We ran Boltzmann equation in r2SCAN+rVV10 on tetragonal BeTe4Zn3 (#121) (temperature: 300, grain: 20) and found that its mean lattice thermal conductivity at 300 K by the Boltzmann equation in r2SCAN is 15.81 W/(m K), its lattice thermal conductivity in its worst direction at 300 K by the Boltzmann equation in r2SCAN is 15.14 W/(m K), its ratio of the best direction's lattice thermal conductivity to the worst's at 300 K by the Boltzmann equation in r2SCAN is 1.07, its mean width of the phonons, as a share of their frequency, at 300 K by the Boltzmann equation in r2SCAN is 0.69 %, its share of the lattice thermal conductivity that is tunnelling between modes at 300 K by the Boltzmann equation in r2SCAN is 0.56 % and its mean lattice thermal conductivity in r2SCAN with dispersion forces at 300 K in grains of 20 nm is 2.52 W/(m K).
When tetragonal CuGaMnS3 (#122) (temperature: 300) is calculated with Boltzmann equation in r2SCAN (remark: without scattering by spins), the mean lattice thermal conductivity at 300 K by the Boltzmann equation in r2SCAN is 7.08 W/(m K), the lattice thermal conductivity in its worst direction at 300 K by the Boltzmann equation in r2SCAN is 5.76 W/(m K) and the ratio of the best direction's lattice thermal conductivity to the worst's at 300 K by the Boltzmann equation in r2SCAN is 1.34.
When rhombohedral Ga3InO6 (#146) (temperature: 300) is calculated with Boltzmann equation in r2SCAN, the mean lattice thermal conductivity at 300 K by the Boltzmann equation in r2SCAN is 9.24 W/(m K), the lattice thermal conductivity in its worst direction at 300 K by the Boltzmann equation in r2SCAN is 9.04 W/(m K), the ratio of the best direction's lattice thermal conductivity to the worst's at 300 K by the Boltzmann equation in r2SCAN is 1.07, the mean width of the phonons, as a share of their frequency, at 300 K by the Boltzmann equation in r2SCAN is 2.21 % and the share of the lattice thermal conductivity that is tunnelling between modes at 300 K by the Boltzmann equation in r2SCAN is 4.91 %.
When rhombohedral Sb8Te9 (#166) is calculated with Boltzmann equation in r2SCAN+D4 (remark: without scattering by electrons), the mean lattice thermal conductivity at 300 K by the Boltzmann equation in r2SCAN is 1.36 W/(m K).
We ran Boltzmann equation in r2SCAN on Cu2CdSiS4 (Pmn21) (temperature: 300) and found that its mean lattice thermal conductivity at 300 K by the Boltzmann equation in r2SCAN is 3.96 W/(m K), its lattice thermal conductivity in its worst direction at 300 K by the Boltzmann equation in r2SCAN is 3.39 W/(m K), its ratio of the best direction's lattice thermal conductivity to the worst's at 300 K by the Boltzmann equation in r2SCAN is 1.31, its mean width of the phonons, as a share of their frequency, at 300 K by the Boltzmann equation in r2SCAN is 3.00 % and its share of the lattice thermal conductivity that is tunnelling between modes at 300 K by the Boltzmann equation in r2SCAN is 4.00 %.
We ran Boltzmann equation in r2SCAN on Al6C3N2 (R-3m) (temperature: 300, grain: 20) and found that its mean lattice thermal conductivity at 300 K by the Boltzmann equation in r2SCAN is 24.22 W/(m K), its lattice thermal conductivity in its worst direction at 300 K by the Boltzmann equation in r2SCAN is 22.33 W/(m K), its ratio of the best direction's lattice thermal conductivity to the worst's at 300 K by the Boltzmann equation in r2SCAN is 1.13, its mean width of the phonons, as a share of their frequency, at 300 K by the Boltzmann equation in r2SCAN is 1.25 %, its share of the lattice thermal conductivity that is tunnelling between modes at 300 K by the Boltzmann equation in r2SCAN is 2.39 % and its mean lattice thermal conductivity in r2SCAN at 300 K in grains of 20 nm is 9.38 W/(m K).
When ZnAlON (Pna21) (temperature: 300) is calculated with Boltzmann equation in r2SCAN, the mean lattice thermal conductivity at 300 K by the Boltzmann equation in r2SCAN is 17.06 W/(m K), the lattice thermal conductivity in r2SCAN at 300 K in the worst direction is 15.2 W/(m K), the ratio of the best direction's lattice thermal conductivity to the worst's at 300 K by the Boltzmann equation in r2SCAN is 1.32, the mean width of the phonons, as a share of their frequency, at 300 K by the Boltzmann equation in r2SCAN is 1.32 % and the share of the lattice thermal conductivity that is tunnelling between modes at 300 K by the Boltzmann equation in r2SCAN is 1.44 %.
We ran Boltzmann equation in r2SCAN on Mg2SeS (R-3m) (temperature: 300) and found that its mean lattice thermal conductivity at 300 K by the Boltzmann equation in r2SCAN is 5.48 W/(m K), its lattice thermal conductivity in its worst direction at 300 K by the Boltzmann equation in r2SCAN is 5.41 W/(m K), its ratio of the best direction's lattice thermal conductivity to the worst's at 300 K by the Boltzmann equation in r2SCAN is 1.02, its mean width of the phonons, as a share of their frequency, in r2SCAN at 300 K is 2.3 % and its share of the lattice thermal conductivity that is tunnelling between modes in r2SCAN at 300 K is 3.73 %.
We ran Boltzmann equation in r2SCAN+rVV10 on monoclinic CuGaSTe (#9) (temperature: 300) and found that its mean lattice thermal conductivity at 300 K by the Boltzmann equation in r2SCAN is 8.84 W/(m K), its lattice thermal conductivity in its worst direction at 300 K by the Boltzmann equation in r2SCAN is 7.82 W/(m K), its ratio of the best direction's lattice thermal conductivity to the worst's at 300 K by the Boltzmann equation in r2SCAN is 1.27, its mean width of the phonons, as a share of their frequency, at 300 K by the Boltzmann equation in r2SCAN is 1.67 % and its share of the lattice thermal conductivity that is tunnelling between modes at 300 K by the Boltzmann equation in r2SCAN is 0.86 %.
We ran Boltzmann equation in r2SCAN on D019 Fe3Sn (#194) (temperature: 300) (remark: without scattering by electrons or spins; metallic, and in good metals electrons carry most of the heat; the lattice part leaves out scattering by electrons, so may be too high) and found that its mean lattice thermal conductivity at 300 K by the Boltzmann equation in r2SCAN is 2.36 W/(m K), its lattice thermal conductivity in its worst direction at 300 K by the Boltzmann equation in r2SCAN is 1.96 W/(m K) and its ratio of the best direction's lattice thermal conductivity to the worst's at 300 K by the Boltzmann equation in r2SCAN is 1.60.
When rhombohedral GeInTe3 (#148) (temperature: 300) is calculated with Boltzmann equation in r2SCAN+rVV10, the mean lattice thermal conductivity at 300 K by the Boltzmann equation in r2SCAN is 1.75 W/(m K), the lattice thermal conductivity in its worst direction at 300 K by the Boltzmann equation in r2SCAN is 0.72 W/(m K), the ratio of the best direction's lattice thermal conductivity to the worst's at 300 K by the Boltzmann equation in r2SCAN is 3.16, the mean width of the phonons, as a share of their frequency, at 300 K by the Boltzmann equation in r2SCAN is 2.61 % and the share of the lattice thermal conductivity that is tunnelling between modes at 300 K by the Boltzmann equation in r2SCAN is 5.82 %. As measured, it has a thermal conductivity of 1.083 W/(m K) (polycrystal, 300 K, less the electrons' part, total conductivity less the Wiedemann-Franz electronic part).
We ran Boltzmann equation in r2SCAN+rVV10 on CdAl4As4Se (Cm) (temperature: 300) and found that its mean lattice thermal conductivity at 300 K by the Boltzmann equation in r2SCAN is 10.89 W/(m K), its lattice thermal conductivity in its worst direction at 300 K by the Boltzmann equation in r2SCAN is 8.76 W/(m K), its ratio of the best direction's lattice thermal conductivity to the worst's at 300 K by the Boltzmann equation in r2SCAN is 1.61, its mean width of the phonons, as a share of their frequency, in r2SCAN with dispersion forces at 300 K is 0.6 % and its share of the lattice thermal conductivity that is tunnelling between modes in r2SCAN with dispersion forces at 300 K is 0.83 %.
When tetragonal MgTe5Zn4 (#82) (temperature: 300) is calculated with Boltzmann equation in r2SCAN+rVV10, the mean lattice thermal conductivity at 300 K by the Boltzmann equation in r2SCAN is 14.38 W/(m K), the lattice thermal conductivity in its worst direction at 300 K by the Boltzmann equation in r2SCAN is 13.96 W/(m K), the ratio of the best direction's lattice thermal conductivity to the worst's at 300 K by the Boltzmann equation in r2SCAN is 1.05, the mean width of the phonons, as a share of their frequency, at 300 K by the Boltzmann equation in r2SCAN is 1.04 % and the share of the lattice thermal conductivity that is tunnelling between modes at 300 K by the Boltzmann equation in r2SCAN is 0.84 %.
When Cu2SnSe2S (Cc) (temperature: 300, grain: 20) is calculated with Boltzmann equation in r2SCAN (remark: without scattering by electrons), the mean lattice thermal conductivity at 300 K by the Boltzmann equation in r2SCAN is 3.72 W/(m K), the lattice thermal conductivity in its worst direction at 300 K by the Boltzmann equation in r2SCAN is 3.44 W/(m K), the ratio of the best direction's lattice thermal conductivity to the worst's at 300 K by the Boltzmann equation in r2SCAN is 1.15 and the mean lattice thermal conductivity in grains of 20 nm at 300 K by the Boltzmann equation in r2SCAN is 0.990 W/(m K).
When orthorhombic S2Sc2Te (#70) (temperature: 300) is calculated with Boltzmann equation in r2SCAN, the mean lattice thermal conductivity at 300 K by the Boltzmann equation in r2SCAN is 4.36 W/(m K), the lattice thermal conductivity in its worst direction at 300 K by the Boltzmann equation in r2SCAN is 3.38 W/(m K), the ratio of the best direction's lattice thermal conductivity to the worst's at 300 K by the Boltzmann equation in r2SCAN is 1.45, the mean width of the phonons, as a share of their frequency, in r2SCAN at 300 K is 1.6 % and the share of the lattice thermal conductivity that is tunnelling between modes at 300 K by the Boltzmann equation in r2SCAN is 6.63 %.
When ScInS3 (Fddd) (temperature: 300) is calculated with Boltzmann equation in r2SCAN, the mean lattice thermal conductivity at 300 K by the Boltzmann equation in r2SCAN is 2.20 W/(m K), the lattice thermal conductivity in its worst direction at 300 K by the Boltzmann equation in r2SCAN is 1.63 W/(m K), the ratio of the best direction's lattice thermal conductivity to the worst's at 300 K by the Boltzmann equation in r2SCAN is 1.65, the mean width of the phonons, as a share of their frequency, in r2SCAN at 300 K is 3.7 % and the share of the lattice thermal conductivity that is tunnelling between modes in r2SCAN at 300 K is 14.58 %.
When pyrophanite (MnTiO3) (R-3) (temperature: 300) is calculated with Boltzmann equation in r2SCAN (remark: without scattering by spins), the mean lattice thermal conductivity at 300 K by the Boltzmann equation in r2SCAN is 7.88 W/(m K), the lattice thermal conductivity in its worst direction at 300 K by the Boltzmann equation in r2SCAN is 7.19 W/(m K) and the ratio of the best direction's lattice thermal conductivity to the worst's at 300 K by the Boltzmann equation in r2SCAN is 1.14.
We ran Boltzmann equation in r2SCAN+rVV10 on Mg2Cd2TeSe3 (Cm) (temperature: 300) and found that its mean lattice thermal conductivity at 300 K by the Boltzmann equation in r2SCAN is 4.26 W/(m K), its lattice thermal conductivity in its worst direction at 300 K by the Boltzmann equation in r2SCAN is 3.49 W/(m K), its ratio of the best direction's lattice thermal conductivity to the worst's at 300 K by the Boltzmann equation in r2SCAN is 1.42 and its mean width of the phonons, as a share of their frequency, in r2SCAN with dispersion forces at 300 K is 1.4 %.
We ran Boltzmann equation in r2SCAN+rVV10 on orthorhombic Be2CdSe3 (#36) (temperature: 300) and found that its mean lattice thermal conductivity at 300 K by the Boltzmann equation in r2SCAN is 11.10 W/(m K), its lattice thermal conductivity in its worst direction at 300 K by the Boltzmann equation in r2SCAN is 9.98 W/(m K), its ratio of the best direction's lattice thermal conductivity to the worst's at 300 K by the Boltzmann equation in r2SCAN is 1.21, its mean width of the phonons, as a share of their frequency, at 300 K by the Boltzmann equation in r2SCAN is 0.70 % and its share of the lattice thermal conductivity that is tunnelling between modes at 300 K by the Boltzmann equation in r2SCAN is 1.29 %.
When orthorhombic AsInSeZn (#31) (temperature: 300) is calculated with Boltzmann equation in r2SCAN, the mean lattice thermal conductivity at 300 K by the Boltzmann equation in r2SCAN is 9.87 W/(m K), the lattice thermal conductivity in its worst direction at 300 K by the Boltzmann equation in r2SCAN is 9.25 W/(m K), the ratio of the best direction's lattice thermal conductivity to the worst's at 300 K by the Boltzmann equation in r2SCAN is 1.12, the mean width of the phonons, as a share of their frequency, at 300 K by the Boltzmann equation in r2SCAN is 1.23 % and the share of the lattice thermal conductivity that is tunnelling between modes at 300 K by the Boltzmann equation in r2SCAN is 0.99 %.
When Sc2GeTe4 (C2/m) (temperature: 300) is calculated with Boltzmann equation in r2SCAN, the mean lattice thermal conductivity at 300 K by the Boltzmann equation in r2SCAN is 0.97 W/(m K), the lattice thermal conductivity in r2SCAN at 300 K in the worst direction is 0.70 W/(m K), the ratio of the best direction's lattice thermal conductivity to the worst's at 300 K by the Boltzmann equation in r2SCAN is 1.81, the mean width of the phonons, as a share of their frequency, at 300 K by the Boltzmann equation in r2SCAN is 7.60 % and the share of the lattice thermal conductivity that is tunnelling between modes at 300 K by the Boltzmann equation in r2SCAN is 21.10 %.
We ran Boltzmann equation in r2SCAN+rVV10 on rhombohedral Cl2GeLa2 (#166) (temperature: 300) and found that its mean lattice thermal conductivity at 300 K by the Boltzmann equation in r2SCAN is 4.77 W/(m K), its lattice thermal conductivity in its worst direction at 300 K by the Boltzmann equation in r2SCAN is 0.88 W/(m K), its ratio of the best direction's lattice thermal conductivity to the worst's at 300 K by the Boltzmann equation in r2SCAN is 7.66, its mean width of the phonons, as a share of their frequency, at 300 K by the Boltzmann equation in r2SCAN is 1.15 % and its share of the lattice thermal conductivity that is tunnelling between modes at 300 K by the Boltzmann equation in r2SCAN is 1.37 %.
When tetragonal Cd4SSe3 (#121) (temperature: 300) is calculated with Boltzmann equation in r2SCAN+rVV10, the mean lattice thermal conductivity at 300 K by the Boltzmann equation in r2SCAN is 5.68 W/(m K), the lattice thermal conductivity in its worst direction at 300 K by the Boltzmann equation in r2SCAN is 5.66 W/(m K), the ratio of the best direction's lattice thermal conductivity to the worst's at 300 K by the Boltzmann equation in r2SCAN is 1.01 and the mean width of the phonons, as a share of their frequency, in r2SCAN with dispersion forces at 300 K is 2.4 %.
When BiGeTe3 (R-3) (temperature: 300) is calculated with Boltzmann equation in r2SCAN+D4, the mean lattice thermal conductivity at 300 K by the Boltzmann equation in r2SCAN is 2.03 W/(m K), the lattice thermal conductivity in r2SCAN with dispersion forces at 300 K in the worst direction is 0.718 W/(m K), the ratio of the best direction's lattice thermal conductivity to the worst's at 300 K by the Boltzmann equation in r2SCAN is 3.74, the mean width of the phonons, as a share of their frequency, in r2SCAN with dispersion forces at 300 K is 1.7 % and the share of the lattice thermal conductivity that is tunnelling between modes at 300 K by the Boltzmann equation in r2SCAN is 3.97 %.
When tetragonal O2Zr (temperature: 300, grain: 1) is calculated with Boltzmann equation in r2SCAN, the mean lattice thermal conductivity at 300 K by the Boltzmann equation in r2SCAN is 5.47 W/(m K), the lattice thermal conductivity in its worst direction at 300 K by the Boltzmann equation in r2SCAN is 4.34 W/(m K), the ratio of the best direction's lattice thermal conductivity to the worst's at 300 K by the Boltzmann equation in r2SCAN is 1.39, the mean width of the phonons, as a share of their frequency, at 300 K by the Boltzmann equation in r2SCAN is 5.10 %, the share of the lattice thermal conductivity that is tunnelling between modes at 300 K by the Boltzmann equation in r2SCAN is 8.65 % and the mean lattice thermal conductivity in grains of 1 nm at 300 K by the Boltzmann equation in r2SCAN is 1.72 W/(m K). In experiments on it, the thermal conductivity is 2.3 W/(m K) (TZP ceramic).
We ran Boltzmann equation in r2SCAN on orthorhombic Mg3Se4Zn (#31) (temperature: 300) and found that its mean lattice thermal conductivity at 300 K by the Boltzmann equation in r2SCAN is 12.32 W/(m K), its lattice thermal conductivity in its worst direction at 300 K by the Boltzmann equation in r2SCAN is 12.08 W/(m K), its ratio of the best direction's lattice thermal conductivity to the worst's at 300 K by the Boltzmann equation in r2SCAN is 1.04, its mean width of the phonons, as a share of their frequency, in r2SCAN at 300 K is 0.8 % and its share of the lattice thermal conductivity that is tunnelling between modes in r2SCAN at 300 K is 1.10 %.
When monoclinic Ca5CdO6 (#12) (temperature: 300) is calculated with Boltzmann equation in r2SCAN, the mean lattice thermal conductivity at 300 K by the Boltzmann equation in r2SCAN is 8.05 W/(m K), the lattice thermal conductivity in r2SCAN at 300 K in the worst direction is 7.06 W/(m K), the ratio of the best direction's lattice thermal conductivity to the worst's at 300 K by the Boltzmann equation in r2SCAN is 1.32 and the mean width of the phonons, as a share of their frequency, at 300 K by the Boltzmann equation in r2SCAN is 1.87 %.
When rhombohedral MgO3Zr (#148) (temperature: 300) is calculated with Boltzmann equation in r2SCAN, the mean lattice thermal conductivity at 300 K by the Boltzmann equation in r2SCAN is 8.94 W/(m K), the lattice thermal conductivity in its worst direction at 300 K by the Boltzmann equation in r2SCAN is 8.79 W/(m K), the ratio of the best direction's lattice thermal conductivity to the worst's at 300 K by the Boltzmann equation in r2SCAN is 1.05, the mean width of the phonons, as a share of their frequency, at 300 K by the Boltzmann equation in r2SCAN is 1.90 % and the share of the lattice thermal conductivity that is tunnelling between modes at 300 K by the Boltzmann equation in r2SCAN is 5.00 %.
When orthorhombic CdMg2S4Zn (#31) (temperature: 300) is calculated with Boltzmann equation in r2SCAN+rVV10, the mean lattice thermal conductivity at 300 K by the Boltzmann equation in r2SCAN is 7.74 W/(m K), the lattice thermal conductivity in its worst direction at 300 K by the Boltzmann equation in r2SCAN is 6.10 W/(m K), the ratio of the best direction's lattice thermal conductivity to the worst's at 300 K by the Boltzmann equation in r2SCAN is 1.53 and the mean width of the phonons, as a share of their frequency, in r2SCAN with dispersion forces at 300 K is 1.3 %.
When hexagonal Ge3Mg2O8 (#186) (temperature: 300) is calculated with Boltzmann equation in r2SCAN, the mean lattice thermal conductivity at 300 K by the Boltzmann equation in r2SCAN is 13.47 W/(m K), the lattice thermal conductivity in r2SCAN at 300 K in the worst direction is 9.40 W/(m K), the ratio of the best direction's lattice thermal conductivity to the worst's at 300 K by the Boltzmann equation in r2SCAN is 1.65, the mean width of the phonons, as a share of their frequency, at 300 K by the Boltzmann equation in r2SCAN is 1.32 % and the share of the lattice thermal conductivity that is tunnelling between modes at 300 K by the Boltzmann equation in r2SCAN is 4.06 %.
When monoclinic CdCu2S3SeSi (#8) (temperature: 300) is calculated with Boltzmann equation in r2SCAN, the mean lattice thermal conductivity at 300 K by the Boltzmann equation in r2SCAN is 3.91 W/(m K), the lattice thermal conductivity in its worst direction at 300 K by the Boltzmann equation in r2SCAN is 2.95 W/(m K), the ratio of the best direction's lattice thermal conductivity to the worst's at 300 K by the Boltzmann equation in r2SCAN is 1.52 and the mean width of the phonons, as a share of their frequency, in r2SCAN at 300 K is 3.2 %.
We ran Boltzmann equation in r2SCAN on orthorhombic Mg2Te3Zn (#36) (temperature: 300, grain: 50) and found that its mean lattice thermal conductivity at 300 K by the Boltzmann equation in r2SCAN is 10.14 W/(m K), its lattice thermal conductivity in its worst direction at 300 K by the Boltzmann equation in r2SCAN is 9.20 W/(m K), its ratio of the best direction's lattice thermal conductivity to the worst's at 300 K by the Boltzmann equation in r2SCAN is 1.24, its mean width of the phonons, as a share of their frequency, at 300 K by the Boltzmann equation in r2SCAN is 0.99 %, its share of the lattice thermal conductivity that is tunnelling between modes at 300 K by the Boltzmann equation in r2SCAN is 0.80 % and its mean lattice thermal conductivity in r2SCAN at 300 K in grains of 50 nm is 3.1 W/(m K).